Computed values

| Formula | Space group | Case | Functional | Volume [Å³/atom] | experiment |
|---|---|---|---|---|---|
| KTaO$_3$ (KTO) | Pm$\bar{3}$m, cubic | under uniaxial strain of +1.2% in the [001] direction | GGA-PBEsol | 12.8 | unstrained KTaO3 (Pm-3m): volume = 12.69 Å³/atom (298 K, diffraction) |
| Sn$_2$SiGe$_2$ | R3m, rhombohedral | under 2 GPa | PET-OMat-S (machine-learned potential) | 26.9 | - |
| Cd$_3$HgS$_4$ | P$\bar{4}$3m, cubic | - | PET-OMat-S (machine-learned potential) | 26.3 | - |
| Y2Pd4SnSi3 | Amm2 | - | r²SCAN | 18.2 | - |
| LiLuNiSn | F$\bar{4}$3m, cubic | -1% biaxial strain parallel to (001) | LDA | 15.4 | - |
| InBi | F-43m | - | PET-OMAD-S (machine-learned potential) | 37.9 | InBi (P4/nmm): volume = 29.88 Å³/atom (diffraction) |
| Cs$_2$CaCd$_2$Se$_4$ | C2/m, monoclinic | - | PET-OMAD-S (machine-learned potential) | 30.9 | - |
| FrRb2Ag3Bi2 | R-3m | - | r²SCAN | 36.6 | - |
| NiCo2Ge2 | P3m1 | - | LDA | 12.2 | - |
| Nb$_2$WMoC$_4$ | P3m1, trigonal | - | GGA-PBEsol | 10.7 | - |
| MoRuCoSi$_3$ | Pmm2, orthorhombic | - | HSE06 | 14.3 | - |
| K2NaRhI4Br2 | C2/m | - | GGA-PBEsol | 36.6 | - |